VZr<sub>4</sub>Hf<sub>3</sub>N<sub>8</sub> (space group R-3m), neutral nitrogen vacancy (Vac<sub>N</sub>) (next to 3 Hf and 3 Zr), 32-atom cell, chemical potentials of the pure elements by PBEsol -> defect formation energy 3.5 eV
Y<sub>2</sub>Ge<sub>2</sub>Bi (space group P4/mbm) by MS0 -> mean density of states in a window of roughly ±0.4 eV centred on E<sub>F</sub> 0.525 states/eV per atom
Ga7N3P4 (space group Cm), Si substituting for Ga (site 4 of 7), 1 in 21 by r2SCAN -> lattice parameter a 6.206 angstrom, unit-cell edge length b 3.582 angstrom, c-axis length 20.62 angstrom, average distance from the impurity site to its closest neighbour 1.746 angstrom, volume change per atom 0.102 %
SnSiO4 (space group Pc) by r2SCAN (remark: doubtful) -> hole effective mass m<sub>h</sub>* harmonically averaged over directions 2.725 m_e
ZnCu<sub>6</sub>Pd (space group P-6m2), cadmium substitutional on palladium (Cd<sub>Pd</sub>), substituted fraction x = 1/6 by r2SCAN+rVV10 -> mean density of states in a window of roughly ±0.4 eV centred on E<sub>F</sub> 0.311 states/eV per atom
FeLa<sub>2</sub>LiO<sub>6</sub> (space group R-3), sulfur substitutional on oxygen (S<sub>O</sub>), substituted fraction x = 1/24 by HSE06 (remark: not the ground state; doubtful: it includes the strain energy of another functional's geometry) -> ΔE<sub>sub</sub> 3.6 eV
NiAs-type TiS by PBEsol+DMFT -> largest long-lived d-shell local moment in the paramagnetic state 0.212 μ_B, max. d-shell μ<sub>inst</sub> 1.622 μ_B
Zr2Sn (space group Pnma), (100) surface, 8.9 Å film by r2SCAN+SOC -> specific surface energy 1.7 J m-2
GaInN<sub>2</sub> (space group Cm) by HSE06 -> computed widest band gap in the vicinity of the Fermi level 1.604 eV, computed occupied-unoccupied gap 1.604 eV; vs measured: In0.5Ga0.5N (alloy, wurtzite, P63mc): band gap = 1.75 eV (film, 295 K, optical absorption)
Al8P5BiAs2 (space group Pm) by LC-ωPBE -> computed bandgap energy 4.9 eV
AlTaHf<sub>2</sub>C<sub>3</sub> (space group R3m), neutral hafnium vacancy (V<sub>Hf</sub>) (site 2 of 2), 28-atom cell, chemical potentials of the pure elements by r2SCAN -> defect formation energy 7.5 eV
IrRh4 (space group R-3m), (10-11) surface, 6.9 Å film by N12 (remark: doubtful: it includes the strain energy of another functional's geometry) -> specific surface energy 2.7 J m-2
SnSc<sub>2</sub>N (space group P6<sub>3</sub>/mmc) by MS0 -> mean density of states in a window of roughly ±0.2 eV centred on E<sub>F</sub> 0.303 states/eV per atom
Cd<sub>5</sub>Mg<sub>3</sub>Si<sub>4</sub> (space group P-43m) by LDA -> mean density of states in a window of roughly ±0.4 eV centred on E<sub>F</sub> 0.158 states/eV per atom, enthalpy of mixing ΔH<sub>mix</sub> from the Fm-3m end members Mg<sub>2</sub>Si and Cd<sub>2</sub>Si -30.82 meV atom⁻¹
InPt<sub>2</sub>Ti<sub>2</sub>(100) surface (space group P4/mbm), 3.7-Å-thick slab by HSEsol (remark: doubtful: it includes the strain energy of another functional's geometry) -> specific surface energy 2.0 J m-2
Ga<sub>2</sub>Mg<sub>3</sub>Si<sub>3</sub>N<sub>8</sub> (space group P-4), tin substitutional on gallium (Sn<sub>Ga</sub>) (site 1 of 2), substituted fraction x = 1/4 by MACE-MPA-0+D3(BJ) (machine-learned potential) -> ΔE<sub>sub</sub> 1.3 eV
CaScTiPt2 (space group I-4m2), (100) surface, 8.7 Å film by PBEsol -> E<sub>vac</sub> − E<sub>F</sub> 3.5 eV
AlInScY (space group F-43m) by rev-vdW-DF2 (remark: doubtful: it includes the strain energy of another functional's geometry) -> formation energy from the elements -0.4 eV/atom
Al<sub>2</sub>Zr<sub>6</sub>P (space group P-62m) by PBEsol -> formation energy from the elements -0.6 eV/atom
GaCdSbSe(11-20) surface (space group R3m), 6.5-Å-thick slab by HISS+SOC -> computed bandgap energy 1.6 eV
NiPdCo<sub>2</sub> (space group P-6m2) by AM05 -> mean density of states in a window of roughly ±0.4 eV centred on E<sub>F</sub> 1.118 states/eV per atom, spin polarisation in the vicinity of the Fermi level -62.70 %, maximum site-projected spin moment 1.746 μ_B
NiCaO<sub>3</sub>(11-20) surface (space group R-3c), 5.3-Å-thick slab by PBEsol -> specific surface energy 0.8 J m-2
V2MoAu (space group P4/nmm) by r2SCAN+SOC -> mean density of states in a window of roughly ±0.2 eV centred on E<sub>F</sub> 0.738 states/eV per atom
Cu<sub>5</sub>Au<sub>4</sub> (space group I4/mmm), zinc substitutional on copper (Zn<sub>Cu</sub>) (next to 6 Au and 6 Cu), substituted fraction x = 1/15 by WC (remark: doubtful: it includes the strain energy of another functional's geometry) -> ΔE<sub>sub</sub> -0.6 eV